With MACE-MPA-0 (machine-learned potential), we obtain for ordered Si2Se2.5S0.5 [C2/m] (remark: doubtful: it relaxed to a cell whose proportions differ from the given one's by over 8%) a bulk modulus of 31 GPa.
With DFT (LDA), we obtain for bromoform (CHBr3) [P63] (at 2 GPa) an effective mass of electrons of 0.82 m_0.
Calculations on TiNiAl6 [C2] with BLYP (remark: doubtful: it includes the strain energy of another functional's geometry) yield a formation energy of -0.29 eV/atom.
Calculations on α-Sr2CrO4 [I4/mmm] with DFT-PBEsol yield a magnetic moment of 0.28 μ_B/atom.
Calculations on ordered In0.5Al0.5As [P3m1] (-2% isotropic strain within the (11-20) plane) with DFT-HSE06 yield a theoretical smallest valence-to-conduction band gap at the same k-point of 1.509 eV, an energy relative to the unstrained structure of 8.646 meV/atom and an average in-plane normal stress (+ tensile, − compressive) of -2.699 GPa.
With DFT-r2SCAN, we obtain for TaNiGe [P4/nmm] a DOS within ~0.2 eV of EF of 0.755 states/eV per atom.
With SCAN+rVV10, we obtain for Zr2V2C3 [R3m] (on the lattice of Ta2V2C3) a DOS within ~0.2 eV of EF of 0.412 states/eV per atom.
Calculations on a sheet of Sb4SSeTe4 (-1% uniaxial strain along a shortest lattice vector) with HSE06@PBE yield a theoretical smallest valence-to-conduction band gap at the same k-point of 1.225 eV.
Calculations on SnGe3 [R3m] (at 1.5 GPa) with optPBE-vdW yield a DOS within ~0.2 eV of EF of 0.053 states/eV per atom.
With DFT (LDA), we obtain for full-Heusler MnCo2Si (+2.4% isotropic strain within the (001) plane) a magnetic moment of 1.25 μ_B/atom. Experimentally, unstrained MnCo2Si (Fm-3m) has a saturation moment per atom of 1.195 μB (single crystal, 5 K, SQUID magnetometry).
With HSE06+D3, we obtain for Br3F [Cmc21] (at 6 GPa) an atomic volume of 22.0 Å3/atom.
Calculations on MnAl6 [Cmcm] with DFT-r2SCAN yield a DOS within ~0.4 eV of EF of 0.313 states/eV per atom.